DFT results

crystal & symmetry & case & functional & remark & result & measured \\
\hline
Lu$_2$MgO$_6$Ti & P2$_1$/c & - & the Bethe-Salpeter equation (on r2SCAN's bands) & - & BSE binding energy of the lowest singlet exciton 1.071 eV; E(first bright exciton) − E(S$_1$) 0.000 meV; offset above S$_1$ of the lowest singlet exciton that is not optically dark 0.000 meV; total oscillator strength of the lowest bright exciton 0.26 per nm³; f$_{osc}$ (first bright exciton, optimal polarization) 0.8 per nm³; singlet–triplet exchange splitting of the lowest exciton 200.2 meV & - \\
Hg$_2$O$_4$SrZn & I222 & - & HSEsol & - & computed bandgap 2.0 eV & - \\
AgAu$_2$CsS$_2$ & C2/m & - & HSE06 & - & computed minimum direct band gap 2.69 eV & - \\
Ni2O3 & C2/m & - & r2SCAN & - & maximum on-site magnetic moment 1.52 μB; magnetization 0.00 T; unsigned degree of spin polarisation at E$_F$ 0.0 %; min(E$_{non}$-FM) − E$_{FM}$ -17 meV per magnetic atom & - \\
1T-MnSe$_2$ & - & - & r2SCAN+rVV10 & - & maximum on-site magnetic moment 3.33 μB; magnetization 0.57 T; unsigned degree of spin polarisation at E$_F$ 82 %; min(E$_{non}$-FM) − E$_{FM}$ 20 meV per magnetic atom & MnSe2 (P-3m1): saturation moment per atom 1.3 μB (monolayer, film, approximate, MBE-grown on GaSe-seeded GaAs); MnSe2 (cubic, Pa-3): ordered moment 5 μB (for Mn, 4.2 K) \\
F$_3$NiRb & P6$_3$/mmc & - & r2SCAN+U & - & volume per atom 14 A^3/atom & - \\
CeMgPt & P-62m & - & r2SCAN & - & density 8.79 g/cm^3; atomization energy per atom 4.70 eV/atom; N(E$_F$) 1.22 per eV per atom & - \\
FeO$_5$SiV & C2/c & - & r2SCAN+U & - & magnetic moment per atom 0.4 μB/atom & - \\
CuFeLuO$_4$ & Cm & - & r2SCAN+U & - & density 7.08 g/cm^3; energy above the lowest-energy combination of other phases 90 meV atom⁻¹ & - \\
HgRh & Pm-3m & - & r2SCAN & - & density 15.02 g/cm^3; energy above the lowest-energy combination of other phases 181 meV atom⁻¹; atomization energy per atom 2.81 eV/atom; N(E$_F$) 0.85 per eV per atom & - \\
KTl & P6$_3$/mmc & - & r2SCAN & - & magnetic moment per atom 0.0 μB/atom & - \\
PdPt$_2$Sc$_2$ & Ama2 & - & r2SCAN & - & density 11.43 g/cm^3; atomization energy per atom 5.83 eV/atom; N(E$_F$) 0.474 per eV per atom & - \\
CaCs$_2$H$_4$ & I4/mmm & - & G0W0 with the Bethe-Salpeter equation (from r2SCAN) & - & computed G0W0+BSE optical gap 4.76 eV; lowest G₀W₀-BSE excitation energy at Q = 0 4.78 eV; computed excitonic binding energy entering the optical bandgap 0.84 eV & - \\
K$_3$P & P6$_3$cm & - & LAK & - & volume per atom 34 A^3/atom & - \\
CaMgP2Se6 & R3 & - & HSE06 & - & computed bandgap 3.1 eV & - \\
As$_2$MgMn$_2$ & P-3m1 & - & r2SCAN & - & maximum on-site magnetic moment 4.00 μB; magnetization 0.00 T; min(E$_{non}$-FM) − E$_{FM}$ -346.1 meV per magnetic atom & - \\
AlCl₂F & Immm & - & an optimally tuned hybrid (PBE-based) & - & min. direct gap minus E$_g$ (optimally tuned hybrid DFT) 0.08 eV; tuned SR EXX fraction 47.1 %; spread Ω of the Wannier function used in the optimal tuning 1.41 Å² & - \\
Mn$_2$SSe & P-6m2 & - & r2SCAN+rVV10 & - & maximum altermagnetic spin splitting 1.04 eV; mean altermagnetic spin-splitting energy ⟨ΔE⟩ 0.216 eV; altermagnetic (AM) stabilisation energy ΔE = min(E$_{non}$-AM) − min(E$_{AM}$) 59.0 meV per magnetic atom & - \\
Co$_4$MnP & Cmcm & - & r2SCAN & - & ΔE$_f$ -0.2 eV/atom & - \\
AgLa$_2$NiO$_5$ & P4/mbm & - & r2SCAN & the magnetic order is undecided & magnetic moment per atom 0.1 μB/atom & - \\
AgBi$_2$RbSe$_4$ & R3m & - & HSE06 & - & computed minimum direct band gap 0.99 eV & - \\
AlBr$_6$Cs$_2$Cu & C2 & - & PBE & - & volume per atom 48 A^3/atom & - \\
BiCs & P2$_1$2$_1$2$_1$ & - & HSE06+D3 & - & ΔE$_f$ -0.5 eV/atom & - \\
BaO$_4$RaRe & P4/nmm & - & r2SCAN & - & density 9.07 g/cm^3; energy above the lowest-energy combination of other phases 36 meV atom⁻¹; atomization energy per atom 5.62 eV/atom & - \\
Ge$_3$LaY & C222$_1$ & compare: mixture & RPBE against the same mixture & - & energy above the competing-phase mixture (RPBE) 35 meV atom⁻¹ & - \\
Cl$_3$TiTl & P-1 & - & r2SCAN+U & - & maximum on-site magnetic moment 1.50 μB; magnetization 0.00 T; min(E$_{non}$-FM) − E$_{FM}$ -85 meV per magnetic atom & - \\
Mn$_2$O$_4$Sr & Ama2 & - & r2SCAN+U+rVV10 & - & maximum on-site magnetic moment 3.29 μB; magnetization 0.00 T; min(E$_{non}$-FM) − E$_{FM}$ -19 meV per magnetic atom & - \\
CsAgCl2 & Cmcm & - & PBEsol & - & density 4.53 g/cm^3 & - \\
Sr₂HfNbO₆ & P2₁/c & - & r2SCAN & - & computed bandgap 0.0 eV & - \\
KNi2Se2 & I4/mmm & - & HSE06 & - & computed bandgap 0.0 eV & band gap 0 eV (a metal, no gap) \\
AuCsS$_2$Te & C2/c & - & HSE06 & - & computed bandgap 2.1 eV & - \\
Ge$_4$Rh$_4$Zr$_3$ & Immm & - & r2SCAN & - & ΔE$_f$ -0.9 eV/atom & - \\